First-principles data

## SnSi8C (R3m), -2.4% uniaxial strain along [11-20], other dimensions held
HSE06 results
density of states within about 0.2 eV of the Fermi energy: 0.098 states/eV per atom
strain energy: 4.942 meV per atom
stress along the uniaxial loading direction (positive for tension): -3.687 GPa

## TaNi4Al5 (P4/mmm)
GGA-PBEsol results
remark: without LO-TO splitting
highest optical phonon frequency at Γ: 368 cm^-1

## Bi₂S₂Se (R3̄m)
r2SCAN+D3(BJ) results
mean atomic volume: 27.1 Å³ per atom

## AsLuO₃ (R3m)
r2SCAN+D3(BJ) results
mean atomic volume: 16.3 Å³ per atom

## Ba₅C₆Y (C2/m), constrained to the Ba₅YO₆ lattice
LDA results
density of states within about 0.4 eV of the Fermi energy: 1.006 states/eV per atom

## Hg₂Pb₃S₈Sn₃ (Cm)
r²SCAN results
remark: doubtful: it includes the strain energy of another functional's geometry
ΔEf: -0.41 eV atom⁻¹

## MgZn3Hg2Te6 (C2), -0.8% biaxial strain in the (001) plane
GLLB-SC results
calculated Eg^dir: 1.287 eV

## S₂Sb₂Se (Immm)
WC results
ΔEf: -0.21 eV atom⁻¹

## BiIn (P4/nmm)
GGA-PBEsol results
remark: doubtful: it relaxed to a cell whose proportions differ from the given one's by over 8%
mean atomic volume: 29.1 Å³ per atom
observed: volume = 29.88 Å³/atom (diffraction)

## Cu2MnTiS4 (Fmm2)
AM05 results
average electron effective mass: 0.77 m_0

## As₂Os₂SeTe (P1̄)
HSE06 results
ΔEf: -0.40 eV atom⁻¹

## InSbSe₂ (R3̄m)
PET-OMat-S (machine-learned potential) results
mean atomic volume: 28.1 Å³ per atom

## Zn2Hg2S3Te (R3m)
PET-MAD-S 1.6 (machine-learned potential) results
mean atomic volume: 25.0 Å³ per atom

## Bi3SbS3 (P21/m), +2% biaxial strain in the (100) plane, other dimensions held
PET-MAD-S 1.6 (machine-learned potential) results
strain energy: 3.171 meV per atom
avg. in-plane stress (+ = tension): 0.774 GPa

## BrLaNb₂NiO₇ (P4/mmm)
PET-OMat-S (machine-learned potential) results
wavenumber of the lowest-lying optical phonon at the Brillouin zone centre (negative if imaginary): 31.59 cm^-1

## AgAu₄Ba₂Sb₃ (P4̄m2), +2.25% [110] uniaxial strain
r²SCAN results
density of states within about 0.2 eV of the Fermi energy: 0.266 states/eV per atom
strain energy: 1.420 meV per atom
stress along the uniaxial loading direction (positive for tension): 0.844 GPa